DFT results

1. Cd2ZnSe3 (space group Cc, #9): DD-RSH-CAM computed band gap Eg 2.19 eV [experiment: Cd2ZnSe3 (alloy, P63mc): band gap 1.99 eV (295 K, photoluminescence)]
2. scandium digermanide (space group Cmcm, #63), +2% (001) biaxial strain: HSE12s computed band gap Eg 0.00 eV [experiment: unstrained ScGe2 (Cmcm): band gap 0 eV (a metal, no gap)]